Calculated properties

Pt4NiAl3 (space group I4/mmm) | HSEsol | computed VBM–CBM gap 0.0 eV
B20 RuGe (space group P213), -1% uniaxial strain along [110] | B3PW91 (remark: doubtful) | computed minimum direct energy gap 1.066 eV; vs experimental value: unstrained RuGe (B20 cubic, P213): band gap = 0.15 eV (ceramic, electrical resistivity)
WVHf (space group P3m1) | DFT (PBEsol) | directionally averaged resistivity–mean free path product 8.251 10⁻¹⁶ Ω m² | basal-plane ρλ 9.887 10⁻¹⁶ Ω m² | c-axis resistivity–mean free path product 6.199 10⁻¹⁶ Ω m² | Poisson's ratio (Hill) 0.400
Sc4As3S (space group Cmmm), -2% biaxial strain in the (001) plane | HISS | computed VBM–CBM gap 0.0 eV
scheelite yttrium niobate, +0.75% uniaxial strain along [001] | DFT (PBEsol) (remark: without LO-TO splitting) | maximum zone-center phonon frequency (no LO-TO splitting) 786 1/cm; vs experimental value: unstrained YNbO4 (M fergusonite (monoclinic), C2/c): highest zone-centre phonon = 815 cm⁻¹ (powder, Raman-active modes only, Raman spectroscopy)
ZrSrP2O8 (space group C2/m) | DFT (PBEsol) | computed VBM–CBM gap 4.1 eV
BeSrSbH (space group P3m1) | PET-OMAD-S (machine-learned potential) | lowest optical phonon frequency at Γ (imaginary shown as negative) 124.0 1/cm
TlCs4Br5 (space group I4) | DFT (PBEsol) | length of lattice vector a 11.15 angstrom | c lattice constant 7.132 angstrom | ρ 4.256 g cm⁻³ | mean nearest-neighbour distance 3.373 angstrom | average distance from Cs to its 6 nearest neighbors 3.573 angstrom
ZnBeCd2S3Se (space group Pm) | r2SCAN meta-GGA | conduction-band effective mass 0.19 m_0
VMnSe4 (space group P2/m) | PBEsol+SOC | density of states within about 0.4 eV of the Fermi energy 0.569 states/eV per atom | maximum atom-resolved spin moment 3.046 Bohr magnetons | maximum absolute m_orb over all atomic sites 0.036 Bohr magnetons
MgV2Se4 (space group C2/m) | SevenNet-l3i5 (machine-learned potential) | cell volume per atom 19 Å³ per atom
PdW8 (space group I4/mmm) | EAM (force field) (remark: without LO-TO splitting) | maximum zone-center phonon frequency (no LO-TO splitting) 206 1/cm
Zn4AgZr (space group F-43m) | r2SCAN meta-GGA | lowest optical phonon frequency at Γ (imaginary shown as negative) 75.01 1/cm
InZnAu4La (space group I-4m2) | HSE06 hybrid DFT | cell volume per atom 20 Å³ per atom
TaScCa2O6 (space group I4/m) | BEEF-vdW | cell volume per atom 13 Å³ per atom
YHBr2 (space group P6_3/mmc), +2.4% biaxial strain in the (0001) plane | r2SCAN+D3(BJ) | length of lattice vector a 3.908 angstrom | c lattice constant 13.88 angstrom | ρ 4.517 g cm⁻³ | mean nearest-neighbour distance 2.597 angstrom | minimum first-shell coordination distance d_min of Br 2.937 angstrom | d_max from Br to its first coordination shell 2.937 angstrom